Simulation summary

formula, symmetry, system, theory, result, lab value
Al2 Au1 Pd1, P4/mmm, -, TM, density of states within about 0.4 eV of the Fermi level 0.238 states/eV per atom; energy relative to the P-3m1 structure -195.7 meV/atom, -
TaVIr10, Imm2, -, GGA-PBEsol, density of states within about 0.4 eV of the Fermi level 0.865 states/eV per atom, -
TaNb2Co2Al7, Cm, +0.75% uniaxial strain along [010], rMS-RPBEl, density of states within about 0.4 eV of the Fermi level 0.630 states/eV per atom, -
Mo2 Nb1 O8 W1, P2/m, -, GGA-PBEsol, density of states within about 0.4 eV of the Fermi level 0.423 states/eV per atom, -
WAlS4, Pmmm, -, r²SCAN, density of states within about 0.4 eV of the Fermi level 0.390 states/eV per atom, -
orthorhombic MnCoGe, -, "[100], [001] shear strain component = +1.12%", r²SCAN, density of states within about 0.4 eV of the Fermi level 0.353 states/eV per atom; spin polarisation near the Fermi level -8.99 %; largest spin moment on one atom 3.440 μB, "unstrained MnCoGe (Pnma): ordered moment 3.54 μB (for Mn, 1.2 K, neutron powder diffraction)"
Zr3NbMg2C2, P3m1, P3m1 order with 17% unlike pairs, r²SCAN+SOC, density of states within about 0.4 eV of the Fermi level 0.675 states/eV per atom, -
Ba1 Cu4 Se3, Cmcm, -, LDA, density of states within about 0.4 eV of the Fermi level 0.070 states/eV per atom, -
Au6 Sn5, C2/c, "biaxial ε_∥ = -0.75%, (001) plane", HSE06, "density of states within about 0.4 eV of the Fermi level 0.318 states/eV per atom; energy relative to the unstrained cell 0.052 meV/atom; mean in-plane stress, positive in tension -0.171 GPa", -
Se1 Sn1 Te1, P3m1, -, r²SCAN+rVV10, density of states within about 0.4 eV of the Fermi level 0.251 states/eV per atom, -
Ge4 Zr3, Cmcm, "biaxial ε_∥ = +2%, (100) plane", GGA-PBEsol, "density of states within about 0.4 eV of the Fermi level 0.424 states/eV per atom; energy relative to the unstrained cell 9.145 meV/atom; mean in-plane stress, positive in tension 3.883 GPa", -
N7 Ru5 V1 Zr1, R3m, constrained to the VTi₅ZrN₇ lattice, r²SCAN, density of states within about 0.4 eV of the Fermi level 0.527 states/eV per atom; spin polarisation near the Fermi level -0.91 %; largest spin moment on one atom 1.059 μB, -
Dy1 Pt1 Sb1, I4̄m2, +2% axial strain in the [001] direction, GGA-PBEsol, "density of states within about 0.4 eV of the Fermi level 1.767 states/eV per atom; largest spin moment on one atom 4.710 μB; energy relative to the unstrained cell 3.143 meV/atom; uniaxial stress, positive in tension 2.243 GPa", -
S1 Se5 Si5, Cm, constrained to the Ge₅Se₅S lattice, SOGGA, density of states within about 0.4 eV of the Fermi level 0.346 states/eV per atom, -
Al2 Cd5, C2/c, -, r²SCAN, density of states within about 0.4 eV of the Fermi level 0.325 states/eV per atom, -
CuPtF6, P-31c, -, GGA-PBEsol, density of states within about 0.4 eV of the Fermi level 0.401 states/eV per atom; spin polarisation near the Fermi level -79.42 %; largest spin moment on one atom 0.668 μB, -
Bi2 Fr9 Sb1, Immm, "biaxial ε_∥ = -1.5%, (010) plane", GGA-PBEsol, "density of states within about 0.4 eV of the Fermi level 0.552 states/eV per atom; energy relative to the unstrained cell 0.454 meV/atom; mean in-plane stress, positive in tension -0.096 GPa", -
V10FeCo, I4/mmm, -, GGA-PBEsol, density of states within about 0.4 eV of the Fermi level 1.101 states/eV per atom; spin polarisation near the Fermi level 2.76 %; largest spin moment on one atom 0.387 μB, -
B4 Lu2 Rh5, Fmmm, -, LDA, density of states within about 0.4 eV of the Fermi level 0.325 states/eV per atom, -
S5 Te3 V2 W2, P3m1, constrained to the W₂Mo₂S₅Te₃ lattice, r²SCAN+D3(BJ), density of states within about 0.4 eV of the Fermi level 0.201 states/eV per atom; spin polarisation near the Fermi level -33.73 %; largest spin moment on one atom 0.980 μB, -
Ca1 Cu4 Mg2 Sr1, P4/mmm, -, HSE06, density of states within about 0.4 eV of the Fermi level 0.343 states/eV per atom, -
Mo2 Nb2 Ta1 W6, Cm, "biaxial ε_∥ = -1%, (100) plane", r²SCAN+SOC, density of states within about 0.4 eV of the Fermi level 0.417 states/eV per atom, -
Cu2 S3 Se1 Sn1 Zn1, Cc, -, GGA-PBEsol, density of states within about 0.4 eV of the Fermi level 0.304 states/eV per atom, -
Ni3 Ru1 Y4, I4/mmm, "I4/mmm ordering, 50% unlike pairs", OFR2, density of states within about 0.4 eV of the Fermi level 0.622 states/eV per atom, -